Computed values

rutile-type FeF2 / LAK / B0 113 GPa; vs observed: bulk modulus = 100 GPa
cubic perovskite CsSnCl3 / optB88-vdW / atomic volume 34 Å^3/atom; vs observed: volume = 33.35 Å³/atom (diffraction)
Cs2AgSbCl6 double perovskite (space group Fm-3m) / r2SCAN0 / a-axis length 10.699 Å; vs observed: a = 10.701 Å (powder X-ray diffraction)
L12 Pd3Sn (space group Pm-3m) / optB86b-vdW / ΔEf -0.5 eV atom⁻¹
TlPbI3 (space group Cmcm), on the r2SCAN+rVV10 structure / PBEsol with ACBN0's U's / calculated bandgap 3.0 eV; vs observed: band gap = 2.23 eV (powder, 295 K, diffuse reflectance)
hexagonal ReB2 (space group P63/mmc) / HSE06 / a-axis length 2.889 Å / lattice constant c 7.444 Å; vs observed: a = 2.9, c = 7.478 Å (hexagonal, powder)
LaCuOS (space group P4/nmm) / rVV10 / ΔEf -2.1 eV atom⁻¹
monticellite (CaMgSiO4) / r2SCAN0 / calculated bandgap 7.8 eV
CdI2-type CoBr2 / HSE06 / high-frequency dielectric constant 3.46
BaHgSe2 (space group Pmc21) / PBEsol / a-axis length 4.356 Å / lattice parameter b 14.752 Å / lattice constant c 7.532 Å; vs observed: a = 4.358, b = 14.881, c = 7.59 Å (153 K, diffraction, on the paper's own axes)
CeB6 (space group Pm-3m) / vdW-DF2 / a-axis length 4.168 Å; vs observed: a = 4.139 Å (300 K, X-ray diffraction)
orthorhombic BeSiN2 (space group Pna21) / r2SCAN+rVV10 / ΔEf -1.5 eV atom⁻¹
zinc-blende ZnS / B3LYP / Debye temperature 362 K; vs observed: Debye temperature = 315 K (cubic, 300 K)
perovskite KCuF3 (space group I4/mcm) / revPBE / a-axis length 6.234 Å / lattice constant c 7.980 Å; vs observed: a = 5.855, c = 7.85 Å (tetragonal distorted perovskite, 298 K, larger tetragonal cell, X-ray powder diffraction)
Nb3Se5Cl7 (space group P21/m) / HSE06 (remark: it relaxed far from the starting structure) / a-axis length 9.058 Å / lattice parameter b 12.556 Å / lattice constant c 8.495 Å / unit-cell angle β 105.76 deg
cubic EuTiO3 / HSE06 / G (polycrystalline average) 121 GPa / isotropic Young's modulus 301 GPa / polycrystalline Poisson's ratio ν 0.243 / single-crystal elastic constant C11 359 GPa / single-crystal elastic constant C12 114 GPa / single-crystal elastic constant C13 114 GPa; vs observed: Young's modulus = 280 GPa (from the resonant ultrasound elastic moduli of Li et al.), C11 = 307.2 GPa (cubic perovskite, single crystal, 288 K, resonant ultrasound spectroscopy), C12 = 107.1 GPa (at 288 K, by resonant ultrasound spectroscopy, on a single crystal)